Simulation summary

* AlBN2 [Pmn21], +1% biaxial strain in the (100) plane: HSE06+BSE refractive index at 589 nm with excitons 2.228
* tetragonal LiGaO2 (lithium gallate) [I41/amd]: G0W0+BSE refractive index at 589 nm with excitons 1.927; vs measured: LiGaO2 (Pna21): refractive index = 1.7311 (single crystal, at 620 nm, least principal value)
* monoclinic Ca3Tl3SeS2Cl3 [Cm]: HSE06+BSE refractive index at 589 nm with excitons 2.520
* tetragonal MgGeN2 (magnesium germanium nitride) [I-42d], P = 3 GPa: HSE06+BSE refractive index at 589 nm with excitons 2.297
* Ga2AlN3 [I-4m2], at 2.5 GPa: G0W0+BSE refractive index at 589 nm with excitons 2.265
* Ca4ZnO5 [I4], +3.6% shear strain between [001] and [110]: HSE06+BSE refractive index at 589 nm with excitons 2.048
* orthorhombic lanthanum scandate: G0W0+BSE refractive index at 589 nm with excitons 2.077; vs measured: LaScO3 (Pnma): refractive index = 2.11 (film, ellipsometry at 400 nm)
* SrSnO3 [Imma], +1.5% shear strain between [010] and [100]: HSE06+BSE refractive index at 589 nm with excitons 2.055
* monoclinic ZnCd2C3N6 [C2/m], ε_biax = +2% in the (010) plane, all other strains zero: HSE06+BSE refractive index at 589 nm with excitons 2.191
* monoclinic zirconia [P21/c], P = 15 GPa: HSE06+BSE refractive index at 589 nm with excitons 2.341; vs measured: ZrO2 (baddeleyite, P21/c) at ambient pressure: refractive index = 2.19 (at 589 nm)
* orthorhombic Hf3GeO8 [Immm]: HSE06+BSE refractive index at 589 nm with excitons 2.104
* orthorhombic Mg3SeS2 [Cmcm]: HSE06+BSE refractive index at 589 nm with excitons 2.595
* tetragonal Ba4HfGe3O12 [P4/mmm]: G0W0+BSE refractive index at 589 nm with excitons 2.113
* tetragonal AlGaN2 [P-4m2], m/n superlattice, m = 2, n = 2: G0W0+BSE refractive index at 589 nm with excitons 2.238
* MgSnO3 [Cmcm]: HSE06+BSE refractive index at 589 nm with excitons 2.026
* trigonal LiTlS [P3m1]: G0W0+BSE refractive index at 589 nm with excitons 2.826